Computed values

| Formula | Symmetry | experiment | Theory | Volume [Å³/atom] |
|---|---|---|---|---|
| RaSeS | P1̄, #2 | - | r²SCAN+rVV10 | 33.5 |
| Pt₃LaGe₂ | P6/mmm, #191 | - | r²SCAN | 18.7 |
| TaAg₂SbO₆ | R3̄, #148 | - | r²SCAN+rVV10 | 11.8 |
| Cd₃Lu₂Gd | Cmcm, #63 | - | r²SCAN | 25.7 |
| HfSeS | P2/m, #10 | - | r²SCAN+rVV10 | 31.4 |
| Sc₂NF₃ | Pn3̄m, #224 | - | r²SCAN | 11.2 |
| Pt₂LuSi₂ | C2/m, #12 | Pt2LuSi2 (I4/mmm): volume = 16.67 Å³/atom (diffraction) | GGA-PBEsol | 16.8 |
| UO₂Br₂ (uranyl bromide) | Cmce, #64 | - | r²SCAN+rVV10 | 27.4 |